First-principles data

crystal	symmetry	case	theory	remark	result	lab value
barium gold silicide Ba3Au2Si	Cmcm, no. 63	-	the learned potential PET-MAD, at its own relaxed structure and not DFT's	-	volume after relaxation with a machine learning potential 33.32 Å³/atom; formation energy ΔEf with structures relaxed and evaluated by a machine-learned interatomic potential -0.668 eV atom⁻¹; energy relative to competing phases from a machine-learning potential at its own optimized geometries 70 meV/atom	-
silver copper zinc iodide AgCuZnI4	I-4, no. 82	(001) slab	the study of adsorption in HSE06 (starting from r²SCAN's structures)	-	adsorption energy E_ads of CO calculated with the HSE06 hybrid functional -0.60 eV	-
Si: the Si(001) surface with 1 N and 3 H added, structure 791485	-	-	our DFT code (PBEsol)	-	E − E_initial -2.10 eV	-
Cr³⁺-doped Rb2NaAlF6	-	-	our DFT code and PySCF (cRPA)	-	⁴A_2 → ²E transition energy 1.546 eV; Stokes shift of the ⁴T_2 band 0.263 eV; hν_em 1.546 eV	-
ZrNa2TeO6	P21/c, no. 14	-	HSE06	-	calculated band-gap energy 4.61 eV	-
strontium beryllium fluoride SrBeF4	Pnma, no. 62	-	r2SCAN	-	magnetization M 0.00 μ_B/atom	-
NiAs-type PtSn	P63/mmc	-	PBE	-	enthalpy of formation -0.57 eV atom⁻¹	formation enthalpy -117.2 kJ/mol, or -0.6071 eV/atom (298 K, direct calorimetry)
CsSbO3	R-3, no. 148	-	vdW-DF3-opt2	-	volume per atom 18.8 Å³/atom	-
A15 Nb3Sn	Pm-3n	-	r2SCAN	-	volume per atom 18.6 Å³/atom	volume 18.49 Å³/atom (diffraction)
B2 MgLa	Pm-3m, no. 221	-	PBE	-	enthalpy of formation -0.12 eV atom⁻¹	formation enthalpy -5.7 kcal/mol, or -0.124 eV/atom (298 K)
cesium iridium platinum antimonide CsIrPtSb2	I-4m2, no. 119	(001) slab	r²SCAN+rVV10	-	surface energy 0.40 J/m^2	-
tungsten cobalt phosphide WCoP	Pnma, no. 62	(112) slab, NM calculation	r2SCAN	-	electron work function 4.85 eV	-
−1% strained Rh3Ag/Ir(111) surface	-	-	RPBE with the computational hydrogen electrode	-	overpotential η of oxygen reduction 1.14 V	-
BaZrN2	P4/nmm	-	r²SCAN+rVV10	-	ρ 5.89 g/cc; atomization energy per atom 6.05 eV atom⁻¹	-
beryllium-doped BAs with a dopant concentration of 10^18.8 cm⁻³, grown at 900 °C and anion share 0.5	-	-	VASP (PBEsol with hybrid band edges)	in holes, at the solubility limit	log10 of the doping limit in cm⁻³ 19.22	-
barium iridium antimonide Ba3Ir4Sb4	I-43m, no. 217	(411) slab	r²SCAN+rVV10	-	surface energy 0.80 J/m^2	-
KB3Cl3	R-3	-	DD-RSH-CAM	-	calculated lowest direct band-to-band transition energy minus band gap in DD-RSH-CAM 0.15 eV	-
L12 Pt3Hf	Pm-3m, no. 221	NM calculation	r2SCAN	-	enthalpy of formation -1.16 eV atom⁻¹	Pt3Hf (P63/mmc): formation enthalpy -513 kJ/mol, or -1.33 eV/atom (298 K)
intermetallic SrCuBi	P63/mmc, no. 194	-	r²SCAN+rVV10	-	volume per atom 27.1 Å³/atom	-
SrI2O6	Aea2, no. 41	-	r²SCAN+rVV10	-	magnetization M 0.00 μ_B/atom	-
MoSe2, doped with 10^15.8 cm⁻³ Sb, grown at 1100 °C with anion share 0.4	-	-	VASP (PBEsol)	an upper limit	log₁₀(compensating charge density/cm⁻³) 12	-
Hg3UCl12	P-31m	-	HSE06+D3	-	volume per atom 27.8 Å³/atom	-
vacancy-ordered double perovskite HfCs2Br6	Fm-3m, no. 225	-	r²SCAN+rVV10	-	magnetization M 0.00 μ_B/atom	-
BCl2(OCH2CF3) at a reaction temperature of 150 °C	-	-	B3LYP-D3(BJ)	-	TS energy on the oxide surface 0.34 eV; reaction energy on oxide -0.69 eV	-
⅔ CH3 + ⅓ Br on Si(111)	-	-	HSE06	-	ionisation potential Ip 4.98 eV; electron affinity χ 3.85 eV	-
Ba2PtO	P63/mmc	-	r2SCAN	-	volume per atom 26.3 Å³/atom	-
Mg3I5Cl	P31m, no. 157	ion: Mn2+	r²SCAN+U, scaled to measurement	-	Mn²⁺ emission energy (r2SCAN+U) 1.89 eV	-
strontium silver germanide SrAgGe	P63/mmc, no. 194	-	PBE	-	enthalpy of formation -0.42 eV atom⁻¹	-
Mo3Sb	Pm-3n	-	r2SCAN	-	enthalpy of formation 0.11 eV atom⁻¹	-
GaAs–GaSb alloy (50% GaSb) doped with Be to 10^19.65 cm⁻³ and grown at 700 °C at anion share 0.5	-	-	our DFT code (r²SCAN)	-	log₁₀ of the valence-band hole concentration in cm⁻³ 19.65; acceptor ionization energy 0.0151 eV; chemical potential excess over saturation -0.407 eV	-
intermetallic La4NiBe(015)	Amm2, no. 38	-	r2SCAN	-	surface energy 0.80 J/m^2	-
intermetallic ErAu2	I4/mmm, no. 139	-	r2SCAN	-	degree of elongation of the equilibrium particle shape 1.19; flatness of the crystal's equilibrium form 1; fraction of the Wulff shape covered by the predominant {hkl} family 33 %; mean specific surface energy of the Wulff polyhedron 1.24 J/m^2; energy of formation of a 5 nm nanocrystal -0.766 eV atom⁻¹; sphericity of the Wulff shape 0.93	-